Simulation summary

lithium indium telluride (P3m1) by MACE-MPA-0 (machine-learned potential) (remark: without LO-TO splitting) => highest optical phonon frequency at Γ 374 cm^-1
Sn<sub>4</sub>GeSTe<sub>4</sub> (R3m), (11-20) in-plane biaxial strain of +3%, no out-of-plane cell relaxation by DFT-PBE (remark: doubtful) => hole conductivity effective mass (directional harmonic mean) 0.130 m0
L12 Pt<sub>3</sub>Cd by DFT-PBEsol => volume 16 Å3/atom
Ca3SeTe2 (P-6m2) by HSE06@PBE => calculated smallest direct gap 3.444 eV
ZrWS<sub>4</sub> (Pc) by DFT-PBE => volume 19 Å3/atom
SnSi<sub>2</sub>O<sub>6</sub> (C2), uniaxial strain ε = -1.5% along [100] by MACE-MPA-0 (machine-learned potential) => strain energy 0.511 meV/atom, σ (uniaxial, tension positive) -0.728 GPa
carbon (R-3m) by PBE+rVV10L => volume 9 Å3/atom [measured: C (Fd-3m): volume 5.67 Å³/atom (293 K, diffraction)]
ordered InP<sub>0.75</sub>As<sub>0.25</sub> (R-3m), (10-10) in-plane biaxial strain of -2.4%, no out-of-plane cell relaxation by DFT-r2SCAN => average DOS within approximately ±0.2 eV of the Fermi level 0.433 states/eV per atom
HfSTe (P3m1) by rVV10 => lowest zone-centre optic mode frequency (negative when imaginary) 83.50 cm^-1
Mg<sub>3</sub>Pb<sub>3</sub>Zn<sub>2</sub>S<sub>8</sub> (C2/m) by GLLB-SC => calculated energy gap 1.9 eV
BaPbZr<sub>2</sub>O<sub>6</sub> (Pmm2) by PW91 (remark: doubtful) => hole conductivity effective mass (directional harmonic mean) 1.652 m0
Ga2PAs (Cm) by WC => calculated smallest direct gap 0.909 eV [measured: GaP0.5As0.5 (alloy, F-43m): smallest direct gap 2.04 eV (polycrystal, 1e+17 carriers per cm³, 300 K, electroreflectance)]
titanium dioxide (P6<sub>2</sub>22) by TPSS => electron effective mass m* 1.19 m0 [measured: TiO2 (anatase, I41/amd): electron mass 1 m_e (approximate)]
SiTi (Fm-3m) by DFT-PBE => total DOS at the Fermi energy 0.281 states/eV per atom, Fermi velocity averaged over the Fermi surface 3.254 10⁵ m/s
BiO2 (P42/mnm) by MACE-MPA-0 (machine-learned potential) => formation enthalpy -1.2 eV atom⁻¹
high tridymite (silica), uniaxial strain ε = -2.4% along [11-20] by DFT-r2SCAN (remark: doubtful) => hole conductivity effective mass (directional harmonic mean) 1.487 m0
ordered Hf<sub>0.5</sub>Zr<sub>0.5</sub>O<sub>2</sub> (P-4m2), (100) plane strained biaxially by -3% by DFT-HSE06 => calculated smallest direct gap 5.888 eV
NaCoInF<sub>6</sub> (P321) by PBE+U => a-axis length 9.400 Å, unit-cell edge length c 4.808 Å
Hf<sub>4</sub>P<sub>2</sub>Se<sub>3</sub>SCl<sub>2</sub>, two-dimensional crystal by DFT-PBE (remark: doubtful) => ionization potential (IP) 5.3 eV
ordered Na<sub>0.4</sub>Li<sub>0.6</sub>F (I4/mmm) by DFT-PBEsol (remark: doubtful) => hole conductivity effective mass (directional harmonic mean) 3.235 m0
zinc selenide (P6<sub>3</sub>mc), lattice fixed to that of ZnS by DFT-PBEsol (remark: without LO-TO splitting) => highest optical phonon frequency at Γ 290 cm^-1 [measured: unstrained ZnSe (zincblende, F-43m): highest zone-centre phonon 207 cm⁻¹ (Raman scattering)]
LuVS<sub>4</sub> (I4<sub>1</sub>/amd), uniaxial strain ε = -1% along [110] by RPBE => calculated smallest direct gap 0.688 eV
NbSeS (P-6m2) by DFT-r2SCAN (remark: doubtful: it includes the strain energy of another functional's geometry) => formation enthalpy -1.1 eV atom⁻¹
CdSn<sub>2</sub>ZnO<sub>4</sub> (Imm2), at 1.5 GPa by rev-vdW-DF2 => calculated energy gap 0.7 eV